Simulation summary

With PBEsol, we obtain for RbScC2O6 in R-3 a lowest optical phonon at the zone centre (negative if imaginary) of 82.93 cm⁻¹, a mean electronic relative permittivity of 2.939, a long-wavelength refractive index (mean over directions) of 1.714 and a birefringence (extraordinary less ordinary index) of -0.277.

Calculations on wurtzite gallium monophosphide in P6_3mc with PBEsol on HSE06 bands + spin-orbit coupling yield a hole mobility at 300 K (in the basal plane) of 269.9 cm²/(V s), a hole mobility at 300 K (along c) of 176.9 cm²/(V s), a hole mobility at 300 K (along the stress) of 269.9 cm²/(V s) and a hole mobility at 300 K (across the stress, on average) of 223.4 cm²/(V s). Measurements on GaP (F-43m) find a hole mobility of 150 cm²/(V s) (298 K). Measurements on GaP (sphalerite, F-43m) find a hole mobility of 150 cm²/(V s) (293 K). Measurements on GaP (zincblende, F-43m) find a hole mobility of 150 cm²/(V s) (300 K).

With LDA, we obtain for rock salt zirconium(III) nitride a density of states within about 0.2 eV of the Fermi level of 0.319 states/eV per atom, a mean Fermi velocity of 10.52 10⁵ m/s, a Drude plasma energy (mean over directions) of 8.969 eV and a resistivity times mean free path, ρλ (mean over directions) of 6.582 10⁻¹⁶ Ω m². As measured, ZrN (Fm-3m) has a plasma energy of 8.07 eV (film, 295 K, Drude-Lorentz fit to published optical spectra).

With PET-OMAD-S (machine-learned potential), we obtain for LaRu2Al2 in I4/mmm an energy of formation of -0.4 eV/atom.

With LDA, we obtain for Sn7Ge3PbSi in P3m1 a volume of 29 Å³/atom.

With HSE06, we obtain for VWMoRu in F-43m a theoretical band gap of 0.0 eV.

With PBEsol, we obtain for LiMgRhH6 in F-43m (remark: without LO-TO splitting) a top optical phonon of 2009 cm-1.

With HSE06, we obtain for MgGaAlSeSTe2 in P1 (biaxially strained by +1.5% in the (010) plane) a theoretical band gap of 2.6 eV.

With r²SCAN, we obtain for Mg8SeSTe6 in Pm (+1% uniaxial strain parallel to [010]) a volume of 31 Å³/atom.

Calculations on Sc3Ag2 in P-3m1 with PBEsol yield a volume of 22 Å³/atom.

With sX-LDA, we obtain for BiAsSe3 in R3m (at 3 GPa) a theoretical smallest direct gap of 0.357 eV.

Calculations on Cu2Si in R-3m with r²SCAN+rVV10 yield a volume of 13 Å³/atom.

Calculations on Sc4InGaN2 in P-6m2 with MS-PBEl yield a density of states within about 0.2 eV of the Fermi level of 0.510 states/eV per atom.

With PBEsol, we obtain for post-perovskite calcium ruthenium trioxide a volume of 11 Å³/atom. When CaRuO3 (Pnma) is measured, the volume is 11.29 Å³/atom (diffraction).

Calculations on BaMgCO3F2 in P6_3/m with HSE03 yield a theoretical band gap of 7.5 eV.

Calculations on Mg2LaHgP3 in P6_3/mmc (uniaxial [11-20] strain of +2.4%, laterally clamped) with PBEsol yield a mean distance to the nearest neighbour of 2.623 Å, a shortest distance from La to its first shell of neighbours of 2.975 Å and a longest distance from La to its first shell of neighbours of 3.004 Å.

With r²SCAN+SOC, we obtain for Ba2Ca2GaSn in P-1 a density of states within about 0.4 eV of the Fermi level of 0.717 states/eV per atom.

With HSE06, we obtain for Ag2PtCu2Al3 in Cmm2 (lattice parameters set to Ir2PtCu2Al3 values) a theoretical band gap of 0.0 eV.

Calculations on CaIn2P2 in R-3m (lattice parameters set to BaIn2P2 values) with PBEsol yield a theoretical band gap of 0.0 eV.

With r²SCAN, we obtain for SrLaNi2N2 in P-4m2 a lowest optical phonon at the zone centre (negative if imaginary) of 101.8 cm⁻¹.

With r²SCAN, we obtain for SrZrPt2Zn2 in P-3m1 a phonon-limited resistivity at 300 K of 37 μΩ cm.

With rVV10, we obtain for PtGeSe2Te2 in P-1 a mean distance from Ge to its 6 nearest neighbours of 2.781 Å.

With AM05, we obtain for MgLaScZrO in Pmmm a density of states within about 0.4 eV of the Fermi level of 0.787 states/eV per atom.

With PET-OMAD-S+D3(BJ) (machine-learned potential), we obtain for Ag2GaBTe2Se2 in C2 an energy of formation of 0.0 eV/atom.

With rev-vdW-DF2, we obtain for RbCl2 in I4/mmm a volume of 34 Å³/atom.

With GFN1-xTB (tight binding), we obtain for In4AlGaN6 in Pm a shear modulus (Hill average) of 35.64 GPa, a Young's modulus (Hill average) of 93.52 GPa, a highest zone-centre vibration of the computed cell of 483.0 cm⁻¹, a Poisson's ratio (Hill average) of 0.312, a Vickers hardness (empirical estimate) of 5.382 GPa and a longitudinal speed of sound in a polycrystal of 4.783 km/s.

Calculations on ScAl4Sb5 in I-4 with PBEsol yield a highest zone-centre vibration of the computed cell of 299.1 cm⁻¹.

With LDA, we obtain for CaMgSe2 in R-3m (remark: doubtful: it includes the strain energy of another functional's geometry) an energy of formation of -1.7 eV/atom.

With PBEsol, we obtain for ZnTaVO6 in P1 (biaxially strained by +1% in the (001) plane) (remark: without LO-TO splitting) a top optical phonon of 975 cm-1.

With PBEsol, we obtain for NiZrF6 in R-3m (lattice parameters set to PdZrF6 values) a net moment of 0.2 μB/atom.

Calculations on IrSbTe in Pca21 with HSE06 yield a theoretical smallest direct gap of 1.387 eV.

Calculations on Rb4IrO4 in C2/m with MACE-MPA-0 (machine-learned potential) (remark: without LO-TO splitting) yield a top optical phonon of 628 cm-1.